According to PBE+D3(BJ), GeSiO4 (C2) (P = 3 GPa) (remark: doubtful) has a hole effective mass (harmonic mean over directions) of 3.564 m0.
According to PBE+U, Sr2FeBiO6 (I4/mmm) has a heat of formation of -2.2 eV atom⁻¹.
At the PBE level, η2-AlCu (-1.2% equibiaxial strain in (100)) shows an atomic volume of 14 Å³ per atom. As measured, unstrained AlCu (C2/m) has a volume of 14.03 Å³/atom (diffraction).
At the optB88-vdW level, GeCSi6 (Cm) (-2.4% equibiaxial strain in (100)) shows an atomic volume of 18 Å³ per atom.
At the PBE level, delta′-Ti2N (-1% equibiaxial strain in (100)) shows an atomic volume of 13 Å³ per atom. When unstrained Ti2N (I41/amd) is measured, the volume is 12.58 Å³/atom (diffraction).
At the PBEsol level, Mg2HfZrO6 (P4/mmm) (remark: without LO-TO splitting) shows a top zone-centre optical mode of 867 cm⁻¹.
At the PBE level, PbZnSeTe (Fmmm) (at 2 GPa) shows a density of states within about 0.2 eV of the Fermi energy of 0.426 states/eV per atom.
According to PBE, an ultrathin sheet of W2Se3S (in-plane εxx = εyy = -1%) has an electron affinity of 3.5 eV.
At the PBEsol level, NbVC2 (P4/mmm) shows a lowest zone-center optical phonon frequency (negative if imaginary) of 227.0 cm⁻¹.
According to optB88-vdW, Sc2GaAlO6 (Cm) (remark: doubtful) has a hole effective mass (harmonic mean over directions) of 1.778 m0.
At the PBEsol level, Hf2TiSnO8 (Immm) (+0.75% uniaxial strain along [010]) shows an electron band mass of 0.73 m0.
At the PET-OMat-S (machine-learned potential) level, hexagonal GaP shows an atomic volume of 21 Å³ per atom. Experiment gives GaP (F-43m) a volume of 20.24 Å³/atom (diffraction).